Calculated properties

| compound | space group | case | experimental value | functional | remark | result |
|---|---|---|---|---|---|---|
| Al1 Cs1 Te3 | No. 14 | Ba at the Cs position, 1 of 8 replaced | - | hybrid DFT (HSE06) | - | theoretical widest gap near the Fermi level 1.264 eV; theoretical gap between filled and empty levels 1.264 eV; net spin moment of the cell 1 μB; largest spin moment on one atom 0.276 μB |
| Cd2 O1 S1 | No. 62 | neutral Cd vacancy (4-fold site), relative to the pure elements, supercell of 32 atoms | - | DFT (r2SCAN) | - | defect formation energy 4.25 eV |
| Fe3N2 | Pnma | (100) surface, 11.4 Å film | - | DFT-PBEsol | doubtful | surface energy 1.14 J/m² |
| (100) P1 Pd1 Sr1 surface | No. 109 | 10.5 Å thick | - | MS1 | - | work function 3.15 eV |
| Cu2Sb-type MnAlGe | P4/nmm | - | ordered moment 1.4 μB (powder, for Mn, neutron diffraction) | DFT (r2SCAN) | - | density of states within about 0.4 eV of the Fermi level 0.350 states/eV per atom; spin polarisation near the Fermi level 30.84 %; largest spin moment on one atom 2.590 μB |
| CuInSTe | Cc | (010) surface, 4.1 Å film | - | DFT (r2SCAN) | - | surface energy 0.33 J/m² |
| Ba1 La4 O9 Sr2 | No. 146 | - | - | DFT-PBEsol | doubtful | hole mass (harmonic mean over directions) 1.850 m_e |
| RbAlPH | P63mc | (11-20) surface, 4.0 Å film | - | hybrid DFT (HSE06) | - | surface energy 0.40 J/m² |
| Al1 Cu1 Te2 | No. 156 | - | Al1 Cu1 Te2 (chalcopyrite, I-42d): Debye temperature 303 K | PET-OMat-S (machine-learned potential) | - | elastic constant C44 15.75 GPa; Poisson's ratio (Hill average) 0.321; longitudinal speed of sound in a polycrystal 3.752 km/s; transverse speed of sound in a polycrystal 1.927 km/s; elastic Debye temperature 211.1 K |
| Ba6Ni5O15 | R32 | Se substituting for Ni (site 2 of 3), 1 in 5 | - | PBEsol+U | - | net spin moment of the cell 4.001 μB; largest spin moment on one atom 1.746 μB |
| Nb2 O3 | No. 15 | - | - | HISS+SOC | - | theoretical band gap 0.00 eV |
| (001) Cd1 F4 Rb2 surface | No. 139 | 20.7 Å thick | - | LDA+SOC | - | theoretical band gap 3.57 eV |
| Ca3 Ge4 In1 La1 Sn1 | No. 6 | - | - | MS2 | doubtful: it includes the strain energy of another functional's geometry | energy of formation -0.65 eV per atom |
| (10-10) Rh2 Sr1 surface | No. 194 | 9.3 Å thick | - | DFT (LDA) | - | work function 1.99 eV |
| (101) Cu1 Sn4 Ti1 surface | No. 124 | 4.2 Å thick | - | DFT-PBEsol | - | surface energy 0.77 J/m² |
| Cd4 S3 Te3 Zn2 | No. 1 | neutral Cd vacancy (site 3 of 4), relative to the pure elements, supercell of 24 atoms | - | hybrid DFT (HSE06) | doubtful: it includes the strain energy of another functional's geometry | defect formation energy 3.66 eV |